Calculated properties

Q: What does PBEsol give for Fe7Co (Im-3m, No. 229)?
A: The electronic DOS in a window of about ±0.4 eV centered on the Fermi energy is 0.805 states/eV per atom, the spin polarization around the Fermi energy is 16.30 % and the highest spin moment of any atom is 2.457 μ_B.

Task: estimate the PBE result for NaMgAs (001) (P4/nmm, No. 129) (7.2 Å film).
Answer: theoretical energy band gap 1.0 eV

Q: What does PBEsol give for a neutral In vacancy in InAl4N5 (R3m) (40-atom cell, from the pure elements) (remark: doubtful)?
A: The formation energy E_f is 5.4 eV.

Q: What does PBE give for TaW (010) (Cmmm, No. 65) (13.9 Å film)?
A: The workfunction is 4.8 eV.

Task: estimate the SevenNet-l3i5 (machine-learned potential) result for hcp iron.
Answer: V/N 10 Å³ per atom
Experimentally, Fe (Im-3m) has a volume of 11.77 Å³/atom (300 K, diffraction).

Task: estimate the PBEsol result for a film with its surfaces parallel to the (001) planes of indium (about 7 Å thick, with Ni for the outermost In).
Answer: electronic DOS in a window of about ±0.2 eV centered on the Fermi energy 1.059 states/eV per atom, spin polarization around the Fermi energy -15.95 % and highest spin moment of any atom 0.207 μ_B

Q: What does GFN1-xTB (tight binding) give for In4As3P (P-43m)?
A: The V/N is 28 Å³ per atom.

Task: estimate the AM05 result for MgZnSe2 (10-10) (P63mc, No. 186) (7.2 Å film).
Answer: surface energy γ 0.4 J/m2